Simulation summary

In experiments on MgO (Fm-3m), the volume is 9.33 Å³/atom (diffraction). We ran MACE-MPA-0 (machine-learned potential) on MgO [Pm-3n] and found that its average volume per atom is 14.9 A^3/atom.

We ran r²SCAN+D3(BJ) on BiSbSeTe2 [Pm] and found that its average volume per atom is 32.1 A^3/atom.

We ran PET-OMAD-S (machine-learned potential) on tetragonal Y6GaC2Pb [P4/mmm, #123] and found that its average volume per atom is 22.6 A^3/atom.

We ran PBE on orthorhombic Mn2Ru3 [Immm, #71] (remark: not the ground state) and found that its average volume per atom is 13.0 A^3/atom.

We ran PET-OMat-S (machine-learned potential) on TiTaSi4 [F222] and found that its average volume per atom is 14.5 A^3/atom.

When trigonal SiGe3 [P3m1, #156] is calculated with Tersoff (force field), the average volume per atom is 21.9 A^3/atom.

We ran GFN1-xTB (tight binding) on GeSi2N4 [Cc] and found that its average volume per atom is 10.9 A^3/atom.

We ran r²SCAN+D3(BJ) on hexagonal NaAuSe [P63/mmc, #194] and found that its average volume per atom is 22.0 A^3/atom.